compound; symmetry; case; method; remark; result; experiment
Mn2Ga2Se5; -; atomically thin sheet, bilayer, one layer rotated by 180°, Se over deeper-lying Se; BEEF-vdW; doubtful; spin polarization near the Fermi level 14.72 %; -
CoRu2Sb; #123; -; HSE06 hybrid DFT; not the ground state; net spin moment 0.86 Bohr magnetons per atom; -
HfNbPt2Ge2; #31; -; GAM; doubtful: it includes the strain energy of another functional's geometry; formation energy -0.69 eV atom⁻¹; -
AuAlZn; #123; (4,4) superlattice; r2SCAN meta-GGA; -; average volume per atom 18.1 Å³ per atom; -
LuScNAs; #11; (2,2) superlattice; DFT (PBEsol); -; density of electronic states g(E) within roughly 0.4 eV on either side of the Fermi level 0.303 states/eV per atom; -
LaScZr2P4; #11; (2,2) superlattice; DFT (PBEsol); -; formation energy -1.47 eV atom⁻¹; -
CrMoP2; #187; (4,4) superlattice; r2SCAN meta-GGA; -; density of electronic states g(E) within roughly 0.4 eV on either side of the Fermi level 0.488 states/eV per atom; -
MnPtNi6; P4/mmm; 2 + 2 superlattice; DFT (PBEsol); doubtful; "magnetocrystalline anisotropy energy (positive for an easy axis) -0.040 meV per atom; MAE per unit volume (positive for easy-axis anisotropy) -0.570 MJ/m³"; -
ordered In0.5Ga0.5P; #65; (1,1) superlattice; HSE06 hybrid DFT; doubtful; effective mass of electrons 0.14 m_0; In0.5Ga0.5P (alloy, F-43m): electron mass = 0.092 m_e (film, optically detected cyclotron resonance)
SrInSnH; #156; -; SevenNet-l3i5 (machine-learned potential); -; formation energy -0.39 eV atom⁻¹; -
La2Au8InAg; #115; (1,1) superlattice; DFT (PBEsol); -; Θ_D (elastic) 153.5 K; -
CdGeN2; I-42d; -; r2SCAN meta-GGA; -; calculated band gap 1.21 eV; -